SrH2SiO4 (I-42d, tetragonal); r2SCAN; formation energy per atom: -2.4 eV per atom
perovskite KCoF3 (Pm-3m); r2SCAN; calculated minimum direct band gap: 1.83 eV
HfRe (Pm-3m); r2SCAN (remark: with spin-orbit coupling); E_compound − E_competing phases: 33 meV atom⁻¹
Zn2NiCo2Se5 (P-4m2, tetragonal); r2SCAN; calculated E_g: 0.0 eV
Lu2CBr (P6_3/mmc, hexagonal); r2SCAN (remark: the crystal is unstable); energy released upon reaction with solid Mg: 0.00 eV per atom
BABF (BaAl(BO3)F2) (P-62c, hexagonal); HSE06; calculated E_g: 8.3 eV; vs observed: optical gap 7.52 eV (UV absorption edge)
TiMn2Be (Fm-3m, cubic); r2SCAN; V/N: 12 Å^3/atom
FeCoB (P4/mbm, tetragonal); r2SCAN; mass density: 7.84 g cm⁻³; E_compound − E_competing phases: 48 meV atom⁻¹; crystal binding energy relative to isolated atoms: 5.40 eV per atom; DOS at E_F: 0.68 per eV per atom
CrO (P4/mmm); r2SCAN; formation energy per atom: -1.8 eV per atom
Mn5Ni2GaSn (P3m1); r2SCAN; mass density: 7.63 g cm⁻³; E_compound − E_competing phases: 55 meV atom⁻¹; crystal binding energy relative to isolated atoms: 3.66 eV per atom; DOS at E_F: 0.54 per eV per atom
orthorhombic SrTcO3; r2SCAN; minimum matching area on Ni(001) within 2% lattice mismatch: 30 Å²; misfit strain for the best simple lattice match to Ni(001): 12.3 %
KLi2F3 (Immm, orthorhombic), partner: Li(110); PET-OMAD, on a structure that it relaxed and DFT didn't; work of adhesion to Li(110) from a machine-learning potential (structure relaxed with the potential, not with DFT): 0.66 J m-2; ratio of work of adhesion to work of cohesion for the interface with Li(110) (relaxed and evaluated with a machine-learning interatomic potential, without DFT relaxation): 0.82; interfacial energy γ_int against Li(110) computed and optimized with a machine learning interatomic potential without DFT optimization: 0.11 J m-2
LiYMn2Si2 (P4mm); r2SCAN; mass density: 3.97 g cm⁻³; E_compound − E_competing phases: 87 meV atom⁻¹; crystal binding energy relative to isolated atoms: 4.03 eV per atom; DOS at E_F: 0.16 per eV per atom
Mn4Ru2TlTe2 (P4/mmm, tetragonal); r2SCAN; formation energy per atom: -0.3 eV per atom
B1 manganese(II) oxide; PBE+U; calculated minimum direct band gap: 2.19 eV
CuCrO2 (R-3m); constrained RPA (on PBEsol's bands without spin); cRPA Hubbard U for the frontier d bands: 2.3 eV; Hund's exchange J_H of the frontier d bands from constrained RPA: 0.42 eV; U/W (cRPA, frontier d bands): 1.97; ion-to-ion electron-transfer cost over the orbitals' spread due to hopping: 2.87